Computed values

| compound | symmetry | method | mean atomic volume [Å3/atom] | experimental value |
|---|---|---|---|---|
| Mn2O3F | Amm2, no. 38 | r2SCAN+U | 10 | - |
| Sr4Ta3O10 | I4/mmm, no. 139 | r²SCAN | 14 | - |
| La3Cu4Ga2 | C2/m, no. 12 | r²SCAN | 21 | - |
| Ta5P3 | Pnma | r²SCAN | 16 | volume 15.42 Å³/atom (diffraction) |
| HfGe | Fm-3m, no. 225 | r²SCAN | 20 | - |
| La2NiIr3Sn4 | P-4m2 | r²SCAN | 22 | - |
| SrLaCuRuO6 | Pc, no. 7 | r²SCAN | 12 | - |
| Ti8Cu3Zn | P4/mmm, no. 123 | r²SCAN | 15 | - |
| Fe6O7F5 | P1, no. 1 | r2SCAN+U | 11 | - |
| RbPuSnCl6 | P312 | r2SCAN+rVV10 | 34 | - |
| K2SrMgBr6 | P2_1/c, no. 14 | r2SCAN+rVV10 | 32 | - |
| PdPt2Te6 | P-31m, no. 162 | r2SCAN+rVV10 | 25 | - |